Simulation summary

- Ge3Si in No. 51: rVV10 (remark: without LO-TO splitting) top zone-centre optical mode 377 cm-1
- Cd2ZnTe3 in No. 156: DFT (PBEsol) (remark: without LO-TO splitting) top zone-centre optical mode 180 cm-1
- Ba2AgCuTe2F2 in No. 115, at 2 GPa: DFT (r2SCAN) (remark: without LO-TO splitting) top zone-centre optical mode 255 cm-1
- CdHg2Zn2Se5 in No. 160: PET-OMAD-S (machine-learned potential) (remark: without LO-TO splitting) top zone-centre optical mode 221 cm-1
- LuRhF6 in No. 148: PET-OMat-S (machine-learned potential) (remark: without LO-TO splitting) top zone-centre optical mode 610 cm-1
- LaYGaAl in Amm2: DFT (PBEsol) (remark: without LO-TO splitting) top zone-centre optical mode 279 cm-1
- CoAlSi in P21/m, at 3 GPa: hybrid DFT (HSE06) (remark: without LO-TO splitting) top zone-centre optical mode 476 cm-1
- B2NP in No. 160: hybrid DFT (HSE06) (remark: without LO-TO splitting) top zone-centre optical mode 1114 cm-1
- PtTiGeSi in Pmn21: MACE-MPA-0 (machine-learned potential) (remark: without LO-TO splitting) top zone-centre optical mode 298 cm-1
- LaRuNi in No. 74: DFT (PBEsol) (remark: without LO-TO splitting) top zone-centre optical mode 245 cm-1
- Cu5In in No. 12: DFT (r2SCAN) (remark: without LO-TO splitting) top zone-centre optical mode 233 cm-1
- Rh3PtAl4 in Pmmm, at 3 GPa: hybrid DFT (HSE06) (remark: without LO-TO splitting) top zone-centre optical mode 345 cm-1
- Zr2NbMo5 in No. 12: MACE-MPA-0 (machine-learned potential) (remark: without LO-TO splitting) top zone-centre optical mode 228 cm-1
- RbCu3SSe in No. 156: DFT (r2SCAN) (remark: without LO-TO splitting) top zone-centre optical mode 407 cm-1
- ZrMo2N in No. 129: DFT (r2SCAN) (remark: doubtful; without LO-TO splitting) top zone-centre optical mode 554 cm-1
- MgHfIr2 in No. 225: SevenNet-0 (machine-learned potential) (remark: without LO-TO splitting) top zone-centre optical mode 251 cm-1
- YZnPO in No. 166, +2.25% shear strain between [1-100] and [11-20]: hybrid DFT (HSE06) (remark: without LO-TO splitting) top zone-centre optical mode 477 cm-1
- TaW2Mo in Pm: PET-OMAD-S (machine-learned potential) (remark: without LO-TO splitting) top zone-centre optical mode 229 cm-1
- In3GaP3Sb in No. 160, +3% uniaxial strain along [1-100]: PET-OMat-S (machine-learned potential) (remark: without LO-TO splitting) top zone-centre optical mode 329 cm-1
- SrSnF6 in P312: DFT (r2SCAN) (remark: without LO-TO splitting) top zone-centre optical mode 589 cm-1
- CaMgAgLa in No. 216: hybrid DFT (HSE06) (remark: without LO-TO splitting) top zone-centre optical mode 203 cm-1
- GdVO4 in No. 125, -3% uniaxial strain along [110], other dimensions held: hybrid DFT (HSE06) (remark: without LO-TO splitting) top zone-centre optical mode 862 cm-1; vs measured: unstrained GdVO4 (I41/a): highest zone-centre phonon = 830 cm⁻¹ (Raman)
- Ti2Co in No. 140, on the lattice of Zr2Co: DFT (r2SCAN) (remark: without LO-TO splitting) top zone-centre optical mode 216 cm-1
- MoZr2C3 in No. 156: DFT (r2SCAN) (remark: without LO-TO splitting) top zone-centre optical mode 687 cm-1